DFT results

According to PBE0, rutile nickel fluoride [P4$_{2}$/mnm, tetragonal] has an elastic tensor component C$_{33}$ of 220 GPa, an elastic tensor component C$_{44}$ of 45.6 GPa and an elastic tensor component C$_{66}$ of 98.4 GPa. Measurements on it find a C33 of 220.8 GPa (300 K, ultrasonic pulse superposition), a C44 of 46.5 GPa (300 K, ultrasonic pulse superposition) and a C66 of 99.4 GPa (300 K, ultrasonic pulse superposition). At the r²SCAN level, spinel ZnFe2O4 [Fd-3m] shows an elastic tensor component C$_{33}$ of 249 GPa, an elastic tensor component C$_{44}$ of 90.3 GPa and an elastic tensor component C$_{66}$ of 90.3 GPa. Experimentally, ZnFe2O4 (Fd-3m) has a C44 of 75.9 GPa (single crystal, 0 K, ultrasound velocity). According to r2SCAN+U, rock-salt nickel oxide has an elastic tensor component C$_{33}$ of 395 GPa, an elastic tensor component C$_{44}$ of 92.1 GPa and an elastic tensor component C$_{66}$ of 92.1 GPa. In experiments on NiO (Fm-3m), the C44 is 105 GPa (298 K, ultrasonic). According to HSE06, rock-salt cesium hydride [Fm-3m, cubic] has an elastic tensor component C$_{33}$ of 22.9 GPa, an elastic tensor component C$_{44}$ of 5.7 GPa and an elastic tensor component C$_{66}$ of 5.7 GPa. At the HSEsol level, delafossite palladium cobaltate shows an elastic tensor component C$_{33}$ of 701 GPa, an elastic tensor component C$_{44}$ of 69.9 GPa and an elastic tensor component C$_{66}$ of 119 GPa. According to r2SCAN+rVV10, α-Fe2O3 [R-3c] has an elastic tensor component C$_{33}$ of 314 GPa, an elastic tensor component C$_{44}$ of 83.9 GPa and an elastic tensor component C$_{66}$ of 92.6 GPa. In experiments on Fe2O3 (R-3c), the C33 is 299.2 GPa (single crystal, 298 K, ultrasonic), the C44 is 85 GPa (α, 300 K) and the C66 is 93.5 GPa (hematite, single crystal). At the vdW-DF2 level, matlockite-type BaClF [P4/nmm] shows an elastic tensor component C$_{33}$ of 61.6 GPa, an elastic tensor component C$_{44}$ of 18.7 GPa and an elastic tensor component C$_{66}$ of 22.5 GPa. As measured, BaClF (P4/nmm) has a C33 of 65.6 GPa (sound velocities), a C44 of 20.4 GPa (sound velocities) and a C66 of 23.8 GPa (sound velocities). According to MS2, hcp Sc [P63/mmc] has an elastic tensor component C$_{33}$ of 118 GPa, an elastic tensor component C$_{44}$ of 39.6 GPa and an elastic tensor component C$_{66}$ of 34.6 GPa. Measurements on it find a C33 of 106.9 GPa (α, hcp, 300 K), a C44 of 27.5 GPa (single crystal, 300 K) and a C66 of 26.8 GPa (hcp, single crystal, 298 K). According to r2SCAN+D3, cubic perovskite barium zirconate has an elastic tensor component C$_{33}$ of 328 GPa, an elastic tensor component C$_{44}$ of 91.9 GPa and an elastic tensor component C$_{66}$ of 91.9 GPa. At the r2SCANh level, rock-salt ytterbium telluride shows an elastic tensor component C$_{33}$ of 103 GPa, an elastic tensor component C$_{44}$ of 21.9 GPa and an elastic tensor component C$_{66}$ of 21.9 GPa. According to HSE06, spinel cobalt(II,III) oxide has an elastic tensor component C$_{33}$ of 326 GPa, an elastic tensor component C$_{44}$ of 122 GPa and an elastic tensor component C$_{66}$ of 122 GPa. At the HSE06 level, AlB2-type CrB2 [P6/mmm] shows an elastic tensor component C$_{33}$ of 394 GPa, an elastic tensor component C$_{44}$ of 169 GPa and an elastic tensor component C$_{66}$ of 271 GPa. In experiments on it, the C33 is 343.3 GPa (single crystal, 300 K, rectangular parallelepiped resonance), the C44 is 143.1 GPa (single crystal, 300 K, rectangular parallelepiped resonance) and the C66 is 233.2 GPa (single crystal, 300 K, rectangular parallelepiped resonance). At the PBE+D3 level, calcite-type cobalt carbonate (remark: D3 may have made this false) shows an elastic tensor component C$_{33}$ of 151 GPa, an elastic tensor component C$_{44}$ of 48.7 GPa and an elastic tensor component C$_{66}$ of 63.6 GPa. At the revPBE level, ThMn12-type titanium beryllide shows an elastic tensor component C$_{33}$ of 282 GPa, an elastic tensor component C$_{44}$ of 123 GPa and an elastic tensor component C$_{66}$ of 112 GPa. At the r2SCAN0 level, clinopyroxene calcium magnesium metasilicate shows an elastic tensor component C$_{33}$ of 295 GPa, an elastic tensor component C$_{44}$ of 86.7 GPa and an elastic tensor component C$_{66}$ of 80.0 GPa. At the vdW-DF3-opt2 level, TiN (titanium nitride) shows an elastic tensor component C$_{33}$ of 630 GPa, an elastic tensor component C$_{44}$ of 168 GPa and an elastic tensor component C$_{66}$ of 168 GPa. Experiment gives it a C44 of 163 GPa (cubic). At the r2SCAN+D4 level, pyrochlore yttrium dititanate shows an elastic tensor component C$_{33}$ of 366 GPa, an elastic tensor component C$_{44}$ of 107 GPa and an elastic tensor component C$_{66}$ of 107 GPa. Experimentally, Y2Ti2O7 (Fd-3m) has a C44 of 97.18 GPa (single crystal, resonant ultrasound spectroscopy). At the optB88-vdW level, colquiriite LiCAF shows an elastic tensor component C$_{33}$ of 108 GPa, an elastic tensor component C$_{44}$ of 52.5 GPa and an elastic tensor component C$_{66}$ of 39.0 GPa. At the optB88-vdW level, Tl$_{2}$Cd$_{2}$(SO$_{4}$)$_{3}$ (thallium cadmium sulfate) [P2$_{1}$3, cubic] shows an elastic tensor component C$_{33}$ of 62.7 GPa, an elastic tensor component C$_{44}$ of 18.4 GPa and an elastic tensor component C$_{66}$ of 18.4 GPa. In experiments on it, the C44 is 19.5 GPa (I (cubic), single crystal, Brillouin scattering). At the r2SCAN0 level, Ca$_{2}$CuO$_{3}$ (dicalcium cuprate) [Immm, orthorhombic] shows an elastic tensor component C$_{33}$ of 288 GPa, an elastic tensor component C$_{44}$ of 126 GPa and an elastic tensor component C$_{66}$ of 45.3 GPa. At the PBE+D3 level, Re2P [Pnma] shows an elastic tensor component C$_{33}$ of 538 GPa, an elastic tensor component C$_{44}$ of 230 GPa and an elastic tensor component C$_{66}$ of 187 GPa. According to B3LYP, orthorhombic perovskite neodymium scandate has an elastic tensor component C$_{33}$ of 289 GPa, an elastic tensor component C$_{44}$ of 88.4 GPa and an elastic tensor component C$_{66}$ of 105 GPa. At the vdW-DF-cx level, CsCl-type thallium bromide shows an elastic tensor component C$_{33}$ of 43.4 GPa, an elastic tensor component C$_{44}$ of 11.6 GPa and an elastic tensor component C$_{66}$ of 11.6 GPa. In the lab, TlBr (Pm-3m) shows a C44 of 7.54 GPa (single crystal). At the r2SCAN+D3 level, orthorhombic osmium diboride shows an elastic tensor component C$_{33}$ of 812 GPa, an elastic tensor component C$_{44}$ of 202 GPa and an elastic tensor component C$_{66}$ of 212 GPa. At the optB88-vdW level, TbB$_{4}$ (terbium tetraboride) [P4/mbm, tetragonal] shows an elastic tensor component C$_{33}$ of 432 GPa, an elastic tensor component C$_{44}$ of 113 GPa and an elastic tensor component C$_{66}$ of 133 GPa. According to LDA, LaB$_{6}$ (lanthanum hexaboride) [Pm-3m, cubic] has an elastic tensor component C$_{33}$ of 510 GPa, an elastic tensor component C$_{44}$ of 98.4 GPa and an elastic tensor component C$_{66}$ of 98.4 GPa. Measurements on it find a C44 of 84 GPa (single crystal, 200 K, ultrasonic). At the BEEF-vdW level, CrOCl [Pmmn] shows an elastic tensor component C$_{33}$ of 26.4 GPa, an elastic tensor component C$_{44}$ of 8.2 GPa and an elastic tensor component C$_{66}$ of 52.0 GPa. At the AM05 level, cubic boron phosphide shows an elastic tensor component C$_{33}$ of 346 GPa, an elastic tensor component C$_{44}$ of 189 GPa and an elastic tensor component C$_{66}$ of 189 GPa. In the lab, it shows a C44 of 160 GPa (zincblende, 298 K, Brillouin scattering). At the BEEF-vdW level, half-Heusler HfNiSn [F-43m] shows an elastic tensor component C$_{33}$ of 231 GPa, an elastic tensor component C$_{44}$ of 71.4 GPa and an elastic tensor component C$_{66}$ of 71.4 GPa. According to BEEF-vdW, chalcopyrite cadmium tin arsenide has an elastic tensor component C$_{33}$ of 61.2 GPa, an elastic tensor component C$_{44}$ of 29.5 GPa and an elastic tensor component C$_{66}$ of 28.5 GPa. At the vdW-DF2 level, scheelite-type calcium molybdate [I4$_{1}$/a, tetragonal] shows an elastic tensor component C$_{33}$ of 117 GPa, an elastic tensor component C$_{44}$ of 33.9 GPa and an elastic tensor component C$_{66}$ of 41.5 GPa. When CaMoO4 (I41/a) is measured, the C33 is 126 GPa (single crystal, 293 K), the C44 is 36.9 GPa (tetragonal 4/m, single crystal) and the C66 is 45 GPa (tetragonal 4/m, single crystal). At the r2SCANh level, siderite (FeCO3) [R-3c] shows an elastic tensor component C$_{33}$ of 149 GPa, an elastic tensor component C$_{44}$ of 41.0 GPa and an elastic tensor component C$_{66}$ of 55.1 GPa. In the lab, it shows a C33 of 125 GPa (by Brillouin spectroscopy), a C44 of 41 GPa (by Brillouin spectroscopy) and a C66 of 59 GPa (give or take 3, by Brillouin spectroscopy).